compound & space group & functional & result & expt. \\
\hline
triclinic scandium tungsten technetium oxide (Sc$_{7}$W$_{12}$TcO$_{48}$) & No. 1 & hybrid DFT (HSE06) & theoretical direct band gap 1.74 eV & - \\
rhombohedral Bi$_{2}$GeTe$_{4}$ & No. 166 & HSE06+D3 & theoretical direct band gap 0.77 eV; theoretical fundamental gap including spin–orbit effects 0.06 eV; crystal density 7.82 g cm⁻³; decomposition energy (negative if stable) 6 meV per atom & band gap = 0.2 eV, density = 7.54 g/cm³ (hexagonal, experimental density) \\
monoclinic lanthanum selenide (LaSe$_{2}$) & No. 14 & hybrid DFT (HSE06) & theoretical direct band gap 1.25 eV & - \\
betaII-Li$_{2}$ZnSiO$_{4}$ & - & hybrid DFT (HSE06) & theoretical direct band gap 5.87 eV; crystal density 3.51 g cm⁻³; decomposition energy (negative if stable) -38 meV per atom & - \\